PBEsol gives rhombohedral CaMg<sub>2</sub>V<sub>2</sub>O<sub>8</sub> (R3m, rhombohedral) (remark: doubtful) an electron effective mass of 4.67 m0.
MACE-MPA-0 (machine-learned potential) predicts that Nb on the Sc site (NbSc) (site 2 of 3) in monoclinic Sc<sub>5</sub>Ir<sub>6</sub>Sn (C2/m, monoclinic) (1 in 10) has a substitutional energy of 1.61 eV.
PBEsol predicts that B on the O site (BO) in cubic MgZr<sub>3</sub>O (Pm-3m, cubic) (1 in 8) has a substitutional energy of 4.31 eV.
PBEsol predicts that a (100) slab of BaGaAlTe<sub>4</sub> (about 8 Å thick (on the ordered crystal's own axes), with Se for the outermost Te) has an ionization potential of 5.51 eV.
HSE06 predicts that monoclinic CrP<sub>4</sub> (C2/c, monoclinic) has a heat of formation of -0.18 eV/atom.
r2SCAN predicts that a (11-20) slab of trigonal TiNiAl<sub>2</sub> (P3m1, trigonal) (8.4 Å film) has a near-Fermi-level density of states (DOS, window half-width ≈ 0.2 eV) of 0.720 states/eV per atom.
mBEEF predicts that a (110) slab of zincblende InP (F-43m, cubic) (14.5 Å film) has a computed energy gap of 1.49 eV. Measurements on bulk InP (zincblende, F-43m) find a band gap of 1.42 eV.
PBEsol predicts that hexagonal Sc<sub>8</sub>Te (P-62m, hexagonal) has a heat of formation of -0.29 eV/atom.
HSE03 predicts that a (100) slab of tetragonal Nb<sub>3</sub>Ge<sub>2</sub> (P4/mbm, tetragonal) (3.4 Å film) has a work function φ of 4.28 eV.
r2SCAN+SOC gives Lu4Rh7Ge6 (Im-3m) a near-Fermi-level density of states (DOS, window half-width ≈ 0.4 eV) of 0.383 states/eV per atom.
PBEsol gives rhombohedral ordered Cd<sub>0.25</sub>Hg<sub>0.75</sub>Se<sub>0.75</sub>Te<sub>0.25</sub> (R3m, rhombohedral) a heat of formation of -0.26 eV/atom.
PBEsol gives tetragonal ZrCuGeAs (P4/nmm, tetragonal) a cell volume per atom of 16.2 A^3/atom.
PBEsol gives O substituting for N (6-fold site) in LiBa2Fe2N3 (C2/c) (1 in 12) a lattice parameter a of 6.730 Å, a unit cell dimension b of 11.59 Å, a c-axis length of 6.560 Å, a ⟨d⟩ from the doped site to its 2 NNs of 1.914 Å and a relative change in volume per atom of -0.746 %.
r2SCAN gives Mg on the Si site (MgSi) in stishovite (SiO<sub>2</sub>) (P4<sub>2</sub>/mnm, tetragonal) (1 in 16) a computed maximum gap around the Fermi energy of 6.326 eV and a computed E<sub>gap</sub> (HOMO-LUMO) of 0.000 eV. Experiment gives undoped SiO2 (P42/mnm) an optical gap of 8.75 eV (single crystal, 290 K, optical absorption threshold).
MN15 predicts that LaOBiS2 (P4/nmm) has a computed energy gap of 3.06 eV. Measurements on LaOBiS2 (P4/nmm) find a band gap of 1.0 eV (tetragonal layered, CeOBiS2 type, powder, diffuse reflectance).
HISS gives a sheet of PtSSe (Cm) (1 layer) (remark: doubtful: this k-mesh is coarse for a metal) an ionization potential of 7.29 eV.
PBEsol predicts that triclinic SbAuF<sub>6</sub> (P-1, triclinic) has a lattice parameter a of 5.353 Å, a unit cell dimension b of 5.816 Å and a c-axis length of 5.911 Å.
PBEsol gives Ge on the Si site (GeSi) (next to 3 Hf and 6 Pt) in monoclinic Hf<sub>3</sub>Pt<sub>4</sub>Si<sub>4</sub> (C2/m, monoclinic) (1 in 12) a substitutional energy of 0.81 eV.
r2SCAN predicts that the (100) surface of KAg2PSe4 (I-42m) (3.4 Å film) has an ionization potential of 5.50 eV.
HSE06 gives a (10-10) slab of hexagonal La<sub>3</sub>Pd<sub>2</sub>NiSn<sub>3</sub> (P-62m, hexagonal) (6.6 Å film) a near-Fermi-level density of states (DOS, window half-width ≈ 0.2 eV) of 0.596 states/eV per atom.
r2SCAN+rVV10 gives P on the O site (PO) (site 2 of 2) in orthorhombic Ca<sub>2</sub>MgO<sub>3</sub> (Immm, orthorhombic) (1 in 15) a total spin magnetic moment of the cell of 1 Bohr magnetons and a largest local magnetic moment (spin contribution) of 0.416 Bohr magnetons.
PBEsol predicts that orthorhombic ordered Mo<sub>0.5</sub>W<sub>1.5</sub>Ru<sub>5</sub>Cu (Imm2, orthorhombic) has a cell volume per atom of 13.6 A^3/atom.
AM05 gives Al on the Mo site (AlMo) in scheelite-type CaMoO<sub>4</sub> (25% Al) a total spin magnetic moment of the cell of 3 Bohr magnetons and a largest local magnetic moment (spin contribution) of 0.544 Bohr magnetons.
PBEsol predicts that H2MgHgO2F2 (Pm) has a cell volume per atom of 10.5 A^3/atom.